Simulation summary

* Cu2O(SO4) (C2/m): r2SCAN+D4 (remark: in its own antiferromagnetic order) magnetization M 0.00 μB/atom; vs lab value: CuS0.5O2.5 (alloy, C2/m): saturation moment per atom = 0.0575 μB (along b, 1.5 K, neutron diffraction)